First-principles data

Formula, Symmetry, System, measured, Method, Remark, Result
Ho2Rh3In, P-3m1, -, -, r2SCAN meta-GGA, -, root-mean-square Fermi velocity 4.67 10⁵ m/s; plasma frequency along a 3.09 eV; plasma frequency along b 3.09 eV; plasma frequency along c 3.01 eV
cubic Li2CuAl, F-43m, -, -, r2SCAN meta-GGA, -, volume 13.6 Å³/atom
tetragonal Zn5In2Te8, I-4m2, -, -, "HSE06 with spin-orbit coupling where it matters, averaged at 300 K, over all directions", -, mean hole mass in HSE06 0.56 mₑ
Pa15MoN16, Im-3m, -, -, r2SCAN meta-GGA, -, theoretical band gap 0.00 eV
orthorhombic La2Ni2Ge, Immm, compare: mixture, -, DFT-LDA, -, theoretical band gap in LDA 0.00 eV
C40 TaSi2, P6422, -, -, RPBE, -, adsorption energy of O by RPBE -1.63 eV; adsorption energy of CO by RPBE -1.46 eV; adsorption energy of O less that of CO by RPBE -0.17 eV
weberite-type Tb3NbO7, -, -, -, r2SCAN meta-GGA, -, bulk modulus 151 GPa
monoclinic CoTi2S4, C2/m, -, -, r2SCAN meta-GGA, -, net magnetic moment 0.00 μB/atom
rock salt ThP, -, -, bulk modulus 137 GPa, r2SCAN meta-GGA, -, bulk modulus 117 GPa
BaCdGeTe4, Ama2, (120) surface, -, r2SCAN+rVV10, perhaps lowered by a distortion, surface energy 0.46 J/m2
cubic MgHf3N4, Pm-3m, -, -, r2SCAN+rVV10, -, bulk modulus 264 GPa
cubic Er3Cu3Sb4, I-43d, (1 1 0)-oriented surface, -, r2SCAN meta-GGA, -, surface energy 1.09 J/m2
In31AsN32, Pm-3m, -, -, r2SCAN meta-GGA, -, net magnetic moment 0.00 μB/atom
In2TeS5, P1, -, -, "r2SCAN+rVV10, without spin-orbit coupling, over all directions", -, mean electron effective mass 1.00 m_e
HfTa2C3, Immm, (105) surface, -, r2SCAN+rVV10, -, surface energy 2.62 J/m2
rock salt PbSe, Fm-3m, -, -, "HSE06 with spin-orbit coupling where it matters, at 300 K", -, density-of-states mass of the holes in HSE06 0.16 mₑ
alpha-Sr2CrO4, I4/mmm, -, -, r2SCAN meta-GGA, -, density 5.38 g/cm³; energy above competing phases -8 meV/atom; cohesive energy 5.44 eV/atom; states at Fermi level 0.22 per eV per atom
orthorhombic Pd5TlSb3, Cmcm, -, -, r2SCAN meta-GGA, -, volume 21.3 Å³/atom
orthorhombic Sc3SbTe2, Cmcm, (1 0 0)-oriented surface, -, r2SCAN+rVV10, -, work function 3.48 eV
orthorhombic Ca3Sn2O7, Cmc21, -, -, r2SCAN+rVV10, -, formation energy -2.68 eV/atom
orthorhombic AgAl16Ti7O40, Fmm2, -, -, r2SCAN meta-GGA, -, density 3.84 g/cm³; energy above competing phases 58 meV/atom; cohesive energy 6.34 eV/atom
monoclinic Mg2HgS3, Cc, -, -, evGW0, -, theoretical band gap 3.54 eV
tetragonal Cu2ZnSnS4, I-42m, (1 1 0)-oriented surface, -, r2SCAN+rVV10, may be polar, surface energy 0.71 J/m2
monoclinic MoSb2, C2/m, -, -, r2SCAN meta-GGA, -, volume 21.5 Å³/atom
trigonal Sr5Nb4O15, P-3c1, -, "optical gap 4.04 eV (at an unstated temperature, from the onset of diffuse reflectance, on a powder)", DD-r2SCANH with spin-orbit coupling, -, theoretical band gap 5.22 eV
CaB2, P6/mmm, -, -, r2SCAN meta-GGA, -, volume 12.2 Å³/atom
orthorhombic Mg5Pd6Si, Cmmm, -, -, r2SCAN meta-GGA, -, volume 15.3 Å³/atom
tetragonal Pt3CuZn4, I4/mmm, -, -, r2SCAN meta-GGA, -, net magnetic moment 0.00 μB/atom
orthorhombic Co7Ni3, Amm2, -, -, r2SCAN meta-GGA, -, shear modulus 104 GPa; Young's modulus 269 GPa
Cu3HgTe2, C2/m, -, -, r2SCAN+rVV10, -, shear modulus 13 GPa; Young's modulus 33 GPa
NaBa4B10O18ClF2, P21/c, -, -, r2SCAN meta-GGA, -, shear modulus 35 GPa; Young's modulus 92 GPa
Zr2Ni7, C2/m, "(111) surface, no spin", -, r2SCAN meta-GGA, -, surface energy 2.52 J/m2